First-principles data

DFT (PBE) gives TiWCo4 in F-43m (-1% strain applied along the [110] axis) a volume of 12 Å³ per atom. Experimentally, Mo0.25W0.75S2 (alloy, P63/mmc) has a band gap of 2.27 eV (1 layer, 300 K, scanning tunnelling spectroscopy). GFN1-xTB (tight binding) gives W3MoS8 in P-6m2 ((0001) in-plane biaxial strain of +2.25%) a calculated smallest direct gap of 0.827 eV. When NiO (Fm-3m) is measured, the ordered moment is 2 μB (for Ni, bulk). HSE06 hybrid DFT gives rock-salt nickelous oxide (remark: not the ground state; doubtful) a largest spin moment on one atom of 1.730 μB. SevenNet-l3i5 (machine-learned potential) gives Cs2PbMgBr6 in Pmm2 a formation energy of -1.5 eV per atom. LDA (VWN) gives Pb4S2SeTe in Pm (remark: doubtful: the gap is so narrow that the bands may be inverted) a hole mass (harmonic mean over directions) of 0.203 m_e. MACE-MPA-0 (machine-learned potential) gives TaNb3N4 in P3m1 a lowest optical phonon at the zone centre (negative if imaginary) of 60.78 cm⁻¹. DFT (PBEsol) gives a freestanding sheet of SnSc2Se4 a calculated smallest direct gap of 0.836 eV. DFT (PBEsol) predicts that BaFCl in P4/nmm ((100) in-plane biaxial strain of -1%) has a static dielectric constant of 9.